Formula	Symmetry	System	Functional	Remark	Result	measured
TiWO$_5$(100)	Pmn2$_1$	5.7 Å thick	PBE	-	VBM depth below vacuum 6.8 eV	-
ordered Na$_{0.75}$Li$_{0.25}$F	Pm$\bar{3}$m	-	PBEsol	-	ρ 2.737 g/cm3; average nearest-neighbor distance 2.259 Å; a-axis lattice constant 4.517 Å; average distance from Li to its 6 nearest neighbors 2.259 Å; average distance from Na to its 6 nearest neighbors 2.259 Å	-
Ruddlesden-Popper Ba2SnO4	I4/mmm	-	r²SCAN+D3(BJ)	-	calculated direct band gap 3.696 eV	-
ordered InSb$_{0.75}$As$_{0.25}$	P$\bar{4}$3m	-	PBEsol+D3	-	calculated HOMO-LUMO energy gap ΔE$_{HL}$ 0.000 eV	-
FeCo$_3$(111)	Pm$\bar{3}$m	4.0 Å thick	vdW-DF-cx	-	E$_{vac}$ − E$_F$ 4.8 eV	-
Si$_2$CGe	R3m	-	PBE	-	a-axis lattice constant 3.452 Å; unit cell dimension c 35.87 Å	-
L12 Ni3Fe	Pm-3m	(111) surface, 8.2 Å film	PBE	-	E$_{vac}$ − E$_F$ 5.0 eV	-
manganese(II) pyrovanadate(110)	C2/m	10.0 Å thick	MACE-MPA-0 (machine-learned potential)	-	E$_{surf}$ 0.5 J m⁻²	-
Nb$_2$Cr$_2$CN	P4mm	-	PET-OMat-S (machine-learned potential)	-	Voigt–Reuss–Hill shear modulus 135.9 GPa; VRH Young's modulus 345.7 GPa; elastic stiffness constant C$_{11}$ 405.6 GPa; elastic stiffness constant C$_{12}$ 211.0 GPa; elastic stiffness constant C$_{13}$ 145.1 GPa; elastic stiffness constant C$_{33}$ 458.4 GPa	-
β-HgS	F-43m	(110) surface, 22.9 Å film	r2SCAN	-	VBM depth below vacuum 5.7 eV	HgS (phase not stated): ionisation energy = 5.9 eV (photoelectric threshold)
In$_4$Al$_3$GaS$_3$Se$_5$	Pm	-	PBE+D3(BJ)	-	volume 26 Å³ per atom	-
HfWO$_4$(010)	Cmmm	6.9 Å thick	PBE	-	DOS within ~0.2 eV of E$_F$ 0.729 states/eV per atom	-
ordered GaSe$_{0.75}$S$_{0.25}$	P3m1	neutral v$_{Se}$ defect (site 3 of 3), relative to the pure elements, supercell of 32 atoms	rev-vdW-DF2	doubtful: it includes the strain energy of another functional's geometry	ΔE$_f$ 2.6 eV	-
2H-SiC	P63mc	(10-10) surface, 5.4 Å film, hydrogen-capped	PBE	-	E$_{surf}$ with the bulk solid and H$_2$ molecules as reference states -0.046 J m⁻²	-
ScAuGe	P6$_3$mc	-	MACE-MPA-0 (machine-learned potential)	-	volume 19 Å³ per atom	volume = 18.34 Å³/atom (diffraction)
Ga$_3$AsSbP	Cm	-	B3LYP+D3(BJ)-ATM	doubtful: it includes the strain energy of another functional's geometry	alloy formation enthalpy from the Cmc21 parent compounds Ga$_3$AsSb$_2$ and Ga$_3$AsP$_2$ 24.16 meV/atom	-
CoCu(11$\bar{2}$0)	P$\bar{6}$m2	12.3 Å thick	PBE	-	E$_{vac}$ − E$_F$ 4.4 eV	-
GaB2P3	Cmc21	-	MACE-MPA-0 (machine-learned potential)	-	formation energy from the elements -0.2 eV/atom	-
NbW(001)	P2$_1$/m	21.2 Å thick	PBE	-	calculated band-gap energy 0.0 eV	-
molybdenum	-	slab model of the (110) surface, ~9 Å thick	LDA	-	DOS within ~0.2 eV of E$_F$ 0.948 states/eV per atom	-
SiO2	-	(10-10) film, about 7 Å thick	PBE	-	calculated band-gap energy 2.2 eV	-
In3PAsSb	Cm	(010) surface, 6.5 Å film	r2SCAN	-	average nearest-neighbor distance 2.612 Å; vertical distance between the film's topmost and bottommost nuclei 5.142 Å; shortest interatomic contact 2.521 Å	-
Sc$_2$GeSiO$_7$	Cm	-	r2SCAN	-	calculated band-gap energy 5.0 eV	-
WGeSi	I4mm	(110) surface, 9.3 Å film	PBE	-	E$_{surf}$ 1.9 J m⁻²	-
Sn$_2$SiGe$_3$	P3m1	-	PET-OMAD-S (machine-learned potential)	-	volume 26 Å³ per atom	-
ordered InSe$_{0.5}$S$_{0.5}$	P3m1	Bi$_{Se}$ defect (site 1 of 4), doped with 8.33% bismuth	PBE+D3(BJ)	doubtful: the moment doesn't fit the electron count, so bands are partly filled on this k-mesh	total spin magnetic moment of the cell 0.778 μB; highest spin magnetic moment among all atomic sites 0.205 μB	-
PtCu3	Pm-3m	(111) surface, 6.5 Å film	PBEsol	doubtful	DOS within ~0.2 eV of E$_F$ 0.356 states/eV per atom	-
CoPd(100)	Pmmn	7.9 Å thick	LDA	-	DOS within ~0.2 eV of E$_F$ 1.143 states/eV per atom; spin polarisation of the electronic states near the Fermi level -73.88 %; highest spin magnetic moment among all atomic sites 2.063 μB	-
NbWS$_4$	R3m	-	vdW-DF	-	DOS within ~0.4 eV of E$_F$ 0.362 states/eV per atom	-
Na$_3$HF$_2$(100)	C2/m	10.0 Å thick	SCAN	-	calculated direct band gap 4.250 eV	-
IrCuGe2	Pnnm	(010) surface, 9.8 Å film	PBEsol	-	average nearest-neighbor distance 2.452 Å; vertical distance between the film's topmost and bottommost nuclei 8.387 Å; shortest interatomic contact 2.396 Å	-
InGaZnO4	R3m	neutral Ga vacancy, 28-atom cell	PBE	-	total spin magnetic moment of the cell 3 μB; highest spin magnetic moment among all atomic sites 0.262 μB	-